DFT results

formula & space group & functional & remark & result & experiment \\
\hline
CuTe2F & P21 & HSE06 hybrid DFT & - & calculated least direct gap 1.19 eV & - \\
CsLiSO4 & P6_3, no. 173 & HSE06 hybrid DFT & - & calculated least direct gap 7.30 eV & - \\
PbPtS3 & Pnma & HSE06 hybrid DFT & - & calculated least direct gap 1.23 eV & - \\
KNaO & Cmcm & HSE06 hybrid DFT & - & calculated least direct gap 2.87 eV & - \\
LaAgO3 & Pbcm, no. 57 & r2SCAN meta-GGA & - & calculated least direct gap 1.55 eV & - \\
Y3AsTe2Cl2 & Cmmm & HSE06 hybrid DFT & - & calculated least direct gap 1.47 eV & - \\
Ba2YNbO6 & Fm-3m & HSE06 hybrid DFT & - & calculated least direct gap 4.55 eV; density 6.11 g/cm³; energy above competing phases -46 meV/atom & band gap = 3.8 eV (powder, diffuse reflectance), density = 6.11 g/cm³ \\
Hg3Se2F2 & I2_13, no. 199 & HSE06+D3 & - & calculated least direct gap 2.82 eV; density 9.18 g/cm³; energy above competing phases -39 meV/atom & - \\
KPrS2 & R-3m, no. 166 & HSEsol & 4f levels left out & calculated least direct gap 3.51 eV & - \\
Rb2AgTaS4 & Fddd & r2SCAN+rVV10 & - & calculated least direct gap 2.82 eV & - \\
PbThCl8 & Cm, no. 8 & HSE06 hybrid DFT & - & calculated least direct gap 4.22 eV & - \\
beta-BiI & C2/m, no. 12 & HSE06 hybrid DFT & - & calculated least direct gap 1.25 eV & band gap = 0.09 eV (ARPES) \\
MnSiO3 & Cc, no. 9 & HSE06 hybrid DFT & - & calculated least direct gap 3.98 eV & - \\
Ba3ThSe7 & Imm2, no. 44 & HSE06 hybrid DFT & - & calculated least direct gap 1.78 eV & - \\
Ba2ZrSnO6 & Fm-3m, no. 225 & HSE06 hybrid DFT & - & calculated least direct gap 5.99 eV; calculated band gap with spin-orbit coupling 5.94 eV; density 6.72 g/cm³; energy above competing phases -11 meV/atom & BaZr0.5Sn0.5O3 (alloy, Pm-3m): band gap = 4.2 eV (UV-vis diffuse reflectance at room temperature) \\
NaLaW2O8 & I-4 & HSE06 hybrid DFT & - & calculated least direct gap 5.77 eV & NaLaW2O8 (I41/a): optical gap = 4.07 eV (powder, UV absorption spectroscopy) \\
beta-InSe & - & HSE06 hybrid DFT & - & calculated least direct gap 1.27 eV & band gap = 1.27 eV (300 K, optical absorption) \\
CsSe3Cl & P2, no. 3 & r2SCAN meta-GGA & - & calculated least direct gap 2.27 eV & - \\
K2TcOF4 & P4/mmm, no. 123 & r2SCAN meta-GGA & - & calculated least direct gap 1.84 eV & - \\
CoScO3 & Pnma & r2SCAN+U & - & calculated least direct gap 2.10 eV & - \\
GaTaF6 & Fm-3m, no. 225 & r2SCAN0 & - & calculated least direct gap 6.61 eV; density 3.24 g/cm³; energy above competing phases 48 meV/atom & - \\
MgVSi2O6 & R3, no. 146 & r2SCAN+U & - & calculated least direct gap 3.69 eV & - \\
LiFeF4 & P2/c, no. 13 & r2SCAN+U & - & calculated least direct gap 3.90 eV & - \\
CsCdI3 & Cmmm, no. 65 & HSE06 hybrid DFT & - & calculated least direct gap 3.97 eV; density 3.90 g/cm³; energy above competing phases 39 meV/atom & - \\